At the hybrid DFT (HSE06) level, the (100) surface of As2GaIn2Sb in #119 (8.6 Å film) (remark: doubtful: it includes the strain energy of another functional's geometry) shows an E_surf of 0.46 J m⁻².
At the DFT (r2SCAN) level, the point defect P_As (next to 2 Hf and 4 La) in As5HfLa4 in #79 (1 in 15) shows a substitution energy E_sub of -0.11 eV.
At the DFT (r2SCAN) level, the (001) surface of rutile (O2Ti) (4.4 Å film) shows an ionization potential of 5.64 eV. In experiments on it, the ionisation energy is 7.36 eV (single crystal, (001) face, photoelectron spectroscopy).
According to hybrid DFT (HSE06), the point defect Y_Mg in wurtzite MgTe (1 in 24) (remark: doubtful: the k-mesh, or the interpolation on it, may be too coarse) has a calculated largest eigenvalue gap in the neighborhood of the Fermi level of 3.061 eV and a largest on-site spin moment of 0.013 μ_B. As measured, undoped MgTe (β, wurtzite, P63mc) has a band gap of 3.49 eV (direct).
According to hybrid DFT (HSE06), O6ScV3 in #146 has a largest on-site spin moment of 1.882 μ_B.
At the DFT-PBEsol level, CoY3 in #62 shows an average volume per atom of 24.7 Å^3/atom.
At the DFT-PBEsol level, the (100) surface of IrMgPtTi in #119 (4.1 Å film) shows an E_surf of 1.88 J m⁻².
According to hybrid DFT (HSE06), ordered K0.5Na0.5NbO3 in #123 has a calculated band gap of 2.92 eV.
At the DFT (r2SCAN) level, the (010) surface of Al4Ca2CuPd in #38 (10.4 Å film) shows an average nearest-neighbor distance ⟨d_NN⟩ of 2.627 Å, a film thickness (nucleus to nucleus) of 8.364 Å and a minimum interatomic distance of 2.471 Å.
According to DFT (r2SCAN), the point defect V_Ti^× (site 3 of 3) in O12TaTi5 in #12 (36-atom cell) has a density of states within about 0.4 eV of the Fermi energy of 0.337 states/eV per atom.
According to TM, a (110)-oriented slab of CdPd (about 11 Å thick, with Zn for the outermost Cd) has a vacuum work function of 4.27 eV.
At the hybrid DFT (HSE06) level, O4ScY in #8 shows a median of the energy distribution of optical transitions of 10.54 eV.
According to DFT-PBEsol, the (100) surface of Al2B2Co3 in #65 (5.8 Å film) has a largest on-site spin moment of 1.204 μ_B.
At the DFT (r2SCAN) level, the point defect Pd_Y in C3N6Y2 in #2 (1 in 6) shows a total magnetic moment per cell of 0.999 μ_B and a largest on-site spin moment of 0.570 μ_B.
According to DFT-PBEsol, UGeO4 in I41/a has an average volume per atom of 11.8 Å^3/atom. In the lab, it shows a volume of 12.09 Å³/atom (diffraction).
According to PBEsol+DMFT, the point defect Bi_Te (next to 1 V and 2 Zr) in Te8VZr3 in #166 (1 in 16) has a largest persistent d-electron local moment in the paramagnet of 2.156 μ_B and a largest equal-time local magnetic moment of any d shell of 2.612 μ_B.
According to DFT-PBEsol, a neutral Cd-on-Zn antisite (site 3 of 5) in Mg2CdZn5O8 in P3m1 (64-atom cell, from the pure elements) has a defect formation energy of 1.09 eV.
According to r2SCAN+D3(BJ), GeNbTe4 in #36 has a ΔH_f of -0.27 eV atom⁻¹.
According to DFT (r2SCAN), the (10-10) surface of BaO3Pd in #186 (4.9 Å film) has a conduction band minimum below the vacuum level of 2.07 eV.
At the hybrid DFT (HSE06) level, a (100)-oriented slab of InMgPt (about 14 Å thick) shows a vacuum work function of 3.90 eV.
At the hybrid DFT (HSE06) level, the (11-20) surface of BiCsF6Hg in #149 (9.4 Å film) shows an ionization potential of 7.30 eV.
At the TASK level, the point defect Mn_Te in InSiTe3 in #162 (1 in 18) shows a total magnetic moment per cell of 3.017 μ_B and a largest on-site spin moment of 4.104 μ_B.
At the DFT (r2SCAN) level, the (110) surface of Ti4TaAl5 in P4/mmm (5.9 Å film) shows an E_surf of 1.91 J m⁻².
At the DFT (r2SCAN) level, the point defect V_N^× (site 2 of 6) in AlIn2N3 in #8 (36-atom cell, from the pure elements) shows a defect formation energy of 3.26 eV.